DFT results

According to DFT (PBE), a 2D sheet of HfSSe has a lattice constant a of 3.709 Å, a lattice constant b of 6.413 Å and a height between the outermost atoms of 3.241 Å. At the DFT (r2SCAN) level, wurtzite SiC (under -0.75% of biaxial strain in the (0001) plane) shows a lattice constant a of 3.052 Å and a lattice constant c of 5.055 Å. Experimentally, unstrained SiC (2H wurtzite, P63mc) has a = 3.079, c = 5.053 Å (single crystal, X-ray diffraction). At the DFT (PBEsol) level, TaN in P6₃/mmc shows a lattice constant a of 2.891 Å, a lattice constant c of 5.868 Å, a density of 15.24 g/cm³, a mean distance to the nearest neighbour of 2.222 Å and a shortest distance between two atoms of 2.222 Å. Experiment gives TaN (P63/mmc) a = 3.048, c = 4.918 Å (diffraction). Experiment gives TaN (ε, hexagonal, P-62m) a density of 14.3 g/cm³. According to DFT (r2SCAN), the point defect S_Se (3-fold site) in Nb₄VSe₈ in P6₃/mmc (1 in 16) has a lattice constant a of 6.963 Å, a lattice constant c of 12.82 Å, a mean distance from the doped site to its 3 nearest neighbours of 2.445 Å and a change in volume per atom of -0.350 %. According to DFT (r2SCAN), the point defect W_Ta (site 2 of 2) in ordered Ta₀.₈Nb₀.₂C in C2/m (1 in 12) has a lattice constant a of 10.48 Å, a lattice constant b of 3.157 Å, a lattice constant c of 7.731 Å, a mean distance from the doped site to its 6 nearest neighbours of 2.229 Å and a change in volume per atom of -0.442 %. At the DFT (PBE) level, Pd substituting for Ni in PtNiSi2 in Pmn21 (under -3.6% of biaxial strain in the (010) plane (on the ordered crystal's own axes), 12.5% Pd) shows a lattice constant a of 3.395 Å, a lattice constant b of 5.676 Å, a lattice constant c of 5.627 Å, a mean distance from the doped site to its 10 nearest neighbours of 2.649 Å and a change in volume per atom of 0.946 %. According to DFT (PBEsol), the point defect Nb_W in C11b WSi₂ (under +2% of biaxial strain in the (001) plane, 1 in 9) has a lattice constant a of 3.266 Å, a lattice constant c of 7.809 Å, a mean distance from the doped site to its 10 nearest neighbours of 2.649 Å and a change in volume per atom of 0.518 %. At the DFT (PBEsol) level, Zr₃Ge₃N₈ in R3̄m shows a lattice constant a of 6.084 Å and a lattice constant c of 15.48 Å.